Simulation summary

[PET-OMat-S (machine-learned potential)] rhombohedral HgIn4As4Se (space group R3m): compression modulus = 47 GPa
[SevenNet-0 (machine-learned potential)] monoclinic Rb2Na2Cd2Te3Se (space group Pm): compression modulus = 10 GPa
[PET-MAD-S 1.6 (machine-learned potential)] Ti3MoN2 (space group C2/m): compression modulus = 209 GPa
[PET-OMat-S (machine-learned potential)] monoclinic Tl4SSe (space group C2/m): compression modulus = 10 GPa
[PET-OMat-S (machine-learned potential)] cubic Y4Sb3Bi (space group Pm-3m): compression modulus = 56 GPa
[DFT (LDA)] tetragonal AgIn3Sb2Te2 (space group P-4m2): compression modulus = 47 GPa
[DFT (r2SCAN)] monoclinic KC2N2Br (space group C2/m): compression modulus = 13 GPa
[DFT (r2SCAN)] orthorhombic Ti3MoZn2 (space group Cmmm): compression modulus = 136 GPa
[DFT (PBEsol)] hexagonal Mo2GaB (space group P6_3/mmc): compression modulus = 208 GPa
[DFT (PBEsol)] monoclinic MgPb3S3Se (space group Cm): compression modulus = 57 GPa
[DFT (r2SCAN)] monoclinic magnesium tantalate (space group C2/m): compression modulus = 124 GPa; vs measured: MgTa2O6 (P42/mnm): bulk modulus 205.8 GPa (powder, high-pressure synchrotron X-ray diffraction)
[hybrid DFT (HSE06)] hexagonal Zr6RuSe2 (space group P-62m): compression modulus = 130 GPa
[MACE-MPA-0 (machine-learned potential)] orthorhombic MgCu2SiS2Te2 (space group Fmm2): compression modulus = 50 GPa
[DFT (r2SCAN)] hexagonal HfZrAl (space group P6_3/mmc): compression modulus = 113 GPa
[DFT (PBEsol)] orthorhombic Co2ZnSi (space group Cmmm) (remark: doubtful: it relaxed to a cell whose proportions differ from the given one's by over 8%): compression modulus = 206 GPa
[MACE-MPA-0+D3(BJ) (machine-learned potential)] Mg2GeO4 (space group Pbam): compression modulus = 124 GPa; vs measured: Mg2GeO4 (Pnma): bulk modulus 124.6 GPa (powder, synchrotron XRD in a diamond-anvil cell)
[DFT (PBEsol)] monoclinic Al2AsSb (space group Pm): compression modulus = 61 GPa
[PET-OMat-S (machine-learned potential)] tetragonal YHf2Rh3 (space group P4/mmm): compression modulus = 138 GPa
[DFT (PBEsol)] SnGeSi5C (space group I-4): compression modulus = 100 GPa
[MACE-MPA-0 (machine-learned potential)] orthorhombic Ge5SiC (space group Imm2): compression modulus = 79 GPa
[MACE-MPA-0 (machine-learned potential)] rhombohedral Mg3ZrCu4 (space group R-3m): compression modulus = 75 GPa
[PET-OMAD-S (machine-learned potential)] orthorhombic HfTi2Cu4Si4 (space group Imm2): compression modulus = 145 GPa
[DFT (PBEsol)] monoclinic In4GaAs3Sb2 (space group Cm): compression modulus = 51 GPa
[PET-OMat-S (machine-learned potential)] monoclinic NbV3Cu8 (space group C2/m): compression modulus = 160 GPa
[DFT (PBEsol)] orthorhombic YbNi2AsP (space group Fmm2) (remark: doubtful: it relaxed to a cell whose proportions differ from the given one's by over 8%): compression modulus = 129 GPa
[hybrid DFT (HSE06)] monoclinic SnSi2GeSe8 (space group C2): compression modulus = 18 GPa
[DFT (PBEsol)] hexagonal Y3RuGa3Ge2 (space group P-62m): compression modulus = 99 GPa
[DFT (PBEsol)] tetragonal CaAg2Zn2 (space group I4/mmm): compression modulus = 66 GPa
[hybrid DFT (HSE06)] rhombohedral Cu3VSTe3 (space group R3m): compression modulus = 31 GPa
[EAM (force field)] trigonal Ni2CuAl2 (space group P3m1): compression modulus = 100 GPa
[MACE-MPA-0 (machine-learned potential)] orthorhombic MgCu2SiTeS3 (space group Pmn2_1): compression modulus = 59 GPa
[PET-MAD-S 1.6 (machine-learned potential)] orthorhombic Cs2CaI3Cl (space group Immm): compression modulus = 13 GPa